| crystal | space group | system | measured | functional | remark | E_f [eV atom⁻¹] |
|---|---|---|---|---|---|---|
| NbTi3Si4 | Pmmm | - | - | DFT (LDA) | - | -0.56 |
| LaTe2I2 | - | sheet | - | DFT (LDA) | doubtful: it includes the strain energy of another functional's geometry | -1.10 |
| MoSnSe4 | Imma | - | - | DFT-PBEsol | - | -0.31 |
| RhIr3O8 | Cmmm | - | - | DFT (LDA) | - | -1.22 |
| SnGeSeTe | R3m | - | - | DFT-r2SCAN | doubtful: it includes the strain energy of another functional's geometry | -0.20 |
| Ag3AsSe3 | R3c | - | formation enthalpy = -101.8 kJ/mol (powder, 298 K, EMF with solid electrolyte) | DFT-r2SCAN | - | -0.14 |
| Hf4C3Si | P63/mmc | - | - | DFT-r2SCAN | - | -1.03 |
| Ba2TiPbO6 | P4/mmm | - | - | DFT-r2SCAN | - | -2.63 |
| Zn2SeTe | P3m1 | - | - | PW91 | - | -0.57 |
| SbBN2 | P3m1 | - | - | optB88-vdW | doubtful: it includes the strain energy of another functional's geometry | 0.36 |
| Ba3SrZr2O8 | Amm2 | - | - | DFT-r2SCAN | - | -3.43 |
| Fe3Pt | R-3m | - | - | DFT (LDA) | - | 0.08 |
| YZn2 | P63/mmc | - | YZn2 (Imma): formation enthalpy = -143.8 kJ/mol (powder, 298 K, zinc vapour pressure by dew point) | SevenNet-0 (machine-learned potential) | - | -0.36 |
| Ni3AgMg4 | Cmmm | - | - | PET-OMat-S (machine-learned potential) | - | -0.16 |
| PZT 50/50 | P4mm | - | - | revPBE | doubtful: it includes the strain energy of another functional's geometry | -2.24 |
| GeBiIn3Te7 | P3m1 | - | - | rVV10 | - | -0.20 |
| Ti2W2C3N | Fmm2 | - | - | MACE-MPA-0 (machine-learned potential) | - | -0.37 |
| TiVCN | R3m | - | - | PW91 | - | -1.23 |
| hafnium monosilicide | Cmmm | - | HfSi (Pnma): formation enthalpy = -142 kJ/mol (298 K) | DFT (LDA) | - | -0.55 |
| Ge6SiO8 | P63mc | - | - | SevenNet-l3i5 (machine-learned potential) | - | -1.47 |
| InGa2SbN4 | P-42m | - | - | DFT-PBE | - | 0.16 |
| Zr3Ta2Si3 | P63/mcm | - | - | DFT-r2SCAN | - | -0.82 |
| Sb2AlP3 | Cm | - | - | PET-OMat-S (machine-learned potential) | - | 0.00 |
| InGa3AlN5 | P1 | P1 ordering, 80% unlike pairs | - | PET-OMAD-S (machine-learned potential) | - | -0.64 |